* PdAl, (001)-oriented film, about 7 Å thick, with Hf for the outermost Al: RPBE electronic density of states near the Fermi level (within about 0.2 eV) 0.474 states/eV per atom
* rock-salt zirconium nitride (110) surface (Fm3̄m), 11.3 Å film: GGA-PBEsol work function Φ 2.8 eV; vs experimental value: ZrN (Fm-3m): work function = 3.9 eV
* aluminum nitride (AlN), free-standing 2D crystal: GGA-PBE calculated energy band gap 2.9 eV
* ScAlN2 (P4/mmm), (110) surface, 8.7 Å film: PET-MAD-S 1.6 (machine-learned potential) γ_surf 1.2 J/m^2
* Janus SnSSe (P3m1), sheet, 5 layers: r2SCAN+D3(BJ) (remark: doubtful) CBM depth below vacuum 6.1 eV
* trigonal Se (P3221), neutral Cu interstitial, 27-atom cell, from the pure elements: PBEsol+D3 (remark: doubtful) formation enthalpy 1.4 eV
* trigonal CuSi₂P₃ (P3m1), Se_P defect (next to 4 Si), 1 in 12: MACE-MPA-0 (machine-learned potential) energy of substitution 0.8 eV
* AlBN2, (010) film, about 10 Å thick (on the ordered crystal's own axes): GGA-PBE lattice constant a 2.837 angstrom, cell length b 4.580 angstrom, mean nearest-neighbor separation 1.664 angstrom, vertical height h between the lowest and highest atoms 8.184 angstrom
* iron (Fe), (111)-oriented film, about 7 Å thick, with Co for the outermost Fe: LDA (VWN) calculated energy band gap 0.0 eV
* monoclinic ScGa₃O₆ (Cm), v_O× defect (next to 3 Ga), 30-atom cell, from the pure elements: LDA (remark: doubtful: it includes the strain energy of another functional's geometry) formation enthalpy 4.8 eV
* trigonal Ga₂Al₄PAs₅ (P3m1): r2SCAN+D3(BJ) calculated largest gap near EF 1.619 eV, calculated occupied-unoccupied gap 1.619 eV
* KNa2TaNb2O9 (Pm): GGA-PBEsol formation energy -2.6 eV/atom
* nickel aluminate spinel, Sb_Ni defect, 1 in 4: GGA-PBEsol mean dopant–neighbour distance over the 4 closest atoms 2.100 angstrom, ΔV_atom/V_atom 4.871 %
* tetragonal Sr₄HfZrTi₂O₁₂ (I4/mmm): vdW-DF-C09 effective mass of electrons 0.61 m_e
* CrB4 (Immm), (110) surface, 7.3 Å film: LDA electronic density of states near the Fermi level (within about 0.2 eV) 0.391 states/eV per atom
* orthorhombic MoRu₇ (Cmm2), v_Ru× defect (site 4 of 4), 32-atom cell, Mo-rich: GGA-PBEsol formation enthalpy 3.5 eV
* TiPdSi2 (Pmc21), neutral Ti vacancy, 32-atom cell: r²SCAN electronic density of states near the Fermi level (within about 0.4 eV) 0.423 states/eV per atom
* monoclinic Cd₆Te₃S₂Se (Cm): GGA-PBEsol hole effective mass (harmonic mean over directions) 0.169 m_e, mixing enthalpy with respect to Cm Cd₆S₅Se and Cm Cd₆Te₅Se 17.36 meV atom⁻¹
* rhombohedral InGaPSb (112̄0) surface (R3m), 6.4 Å film: GGA-PBE mean nearest-neighbor separation 2.536 angstrom, extent of the slab's atomic coordinates along the surface normal 5.239 angstrom, minimum distance between any two atoms 2.403 angstrom
* rhombohedral ordered Sn₀.₂₅Si₀.₇₅ (R3m): GGA-PBE cell volume per atom 24 Å3/atom
* VW2Si6 (C2/m), (010) surface, 6.7 Å film: GGA-PBE electronic density of states near the Fermi level (within about 0.2 eV) 0.869 states/eV per atom
* trigonal In₃GaTeSe₃ (P3m1), In_Te× defect, 32-atom cell: PBE+D4 (remark: doubtful: the moment doesn't fit the electron count, so bands are partly filled on this k-mesh) net spin magnetization integrated over the cell 0.546 μB, largest local spin magnetic moment μ_spin 0.203 μB
* HfPtS4 (P2/m), sheet, 2 layers: HSE (remark: doubtful: the cells may differ in a second way, such as a distortion that only some of them made, so their differences needn't come from the stated change) CBM depth below vacuum 4.9 eV
* monoclinic Ti₂NbTa₂C₅ (Cm), Nb_Ti× defect (site 1 of 2), 30-atom cell: GGA-PBE electronic density of states near the Fermi level (within about 0.4 eV) 0.316 states/eV per atom
* NbSTe (R3m): PBE+D3(BJ) electronic density of states near the Fermi level (within about 0.2 eV) 1.051 states/eV per atom, average electron speed at the Fermi level 2.079 10⁵ m/s
* PdPtSe2S2 (P-1): MACE-MPA-0 (machine-learned potential) (remark: doubtful: it relaxed to a cell whose proportions differ from the given one's by over 8%) isotropic aggregate VS 1.648 km/s, θD from elastic constants 186.8 K
* orthorhombic-I hafnium oxide (001) surface (Pbca), 15.1 Å film: GGA-PBEsol γ_surf 1.8 J/m^2
* tetragonal In₃P₂As (100) surface (I4̄m2), 6.4 Å film: GGA-PBE valence band maximum below the vacuum level 5.1 eV
* SiSSe, sheet: LDA (remark: doubtful) CBM depth below vacuum 5.4 eV
* ScSbSeTe2 (R3m), neutral Sb-on-Te antisite (next to 3 Sb), under -1% of biaxial strain in the (0001) plane (on the ordered crystal's own axes), 35-atom cell: GGA-PBE electronic density of states near the Fermi level (within about 0.4 eV) 0.109 states/eV per atom
* hexagonal CaAgP (P6̄2m): GGA-PBE cell volume per atom 20 Å3/atom; vs experimental value: volume = 19.93 Å³/atom (diffraction)
* cubic WSi₃C₄ (P4̄3m): revPBE cell volume per atom 11 Å3/atom